Calculated properties

CdMnTe2 [Cmmm, no. 65] (+2% (100) biaxial strain) was studied in PBE0, where its net magnetic moment μ equals 0.02 μB per atom. LaGdO2S [P3m1, no. 156] (uniaxial strain ε = +3% along [11-20]) was studied in DFT-PBE, where its net magnetic moment μ equals 1.40 μB per atom. TiVO4 [Pc] (+3% biaxial strain in the (010) plane, other dimensions held) was studied in PW91, where its net magnetic moment μ equals 0.17 μB per atom. ilmenite-type MnTiO3 was studied in WC (remark: not the ground state), where its net magnetic moment μ equals 1.00 μB per atom. Within DFT-r2SCAN, Ir2Co3 [Immm, no. 71] (-1.5% (001) biaxial strain) is found to have a net magnetic moment μ of 1.23 μB per atom. MnNiCl2Br2 [C2/m, no. 12] was studied in DFT-PBE, where its net magnetic moment μ equals 1.17 μB per atom. Within DFT-r2SCAN, Ni3TlO4 [I4/m, no. 87] is found to have a net magnetic moment μ of 0.00 μB per atom. Cr2AsBr2I [Pmm2, no. 25] was studied in r2SCAN+rVV10, where its net magnetic moment μ equals 1.00 μB per atom. Within DFT-PBE, YBaCuFeO5 [P4mm, no. 99] (-1.5% (001) biaxial strain, out-of-plane dimension fixed) is found to have a net magnetic moment μ of 0.50 μB per atom. Within DFT-PBEsol, RhCo [P-6m2, no. 187] (+3% (0001) biaxial strain) is found to have a net magnetic moment μ of 1.24 μB per atom. tetrataenite (FeNi) (uniaxial strain ε = -3% along [110]) was studied in DFT-PBEsol, where its net magnetic moment μ equals 1.55 μB per atom. Measurements on unstrained FeNi (alloy, Fm-3m) find a saturation moment per atom of 1.64 μB (magnetic induction). Within WC, L12 Fe3Ni is found to have a net magnetic moment μ of 1.43 μB per atom. Within optB88-vdW, Fe3Ni3Se8 [C2/m, no. 12] is found to have a net magnetic moment μ of 0.17 μB per atom. Within DFT-PBE, ordered MnSn0.5Si0.5 [P-6m2, no. 187] is found to have a net magnetic moment μ of 0.92 μB per atom. Co3Au3Sn2 [P-6m2, no. 187] was studied in DFT-PBE, where its net magnetic moment μ equals 0.41 μB per atom. Within DFT-r2SCAN, Fe4Ta2O9 [P1, no. 1] is found to have a net magnetic moment μ of 0.00 μB per atom.